Benchmark for Tb3Ga5O12 garnet

C44. Experiment gives 96.7 GPa (single crystal, 1.4 K, ultrasound velocity). Calculations give 93.7 GPa with r2SCAN and 77.4 GPa with SevenNet-0 (machine-learned potential).

Lattice constant a. Experiment gives 12.342 Å (cubic garnet, 300 K, powder XRD), 12.35 Å (garnet) and 12.34 Å (garnet). Calculations give 12.3 Å with PBEsol.

Density. Measurements give 7.13 g/cm³ (theoretical density). Calculations give 7.26 g/cm³ with r2SCAN and 7.256 g/cm³ with PBEsol.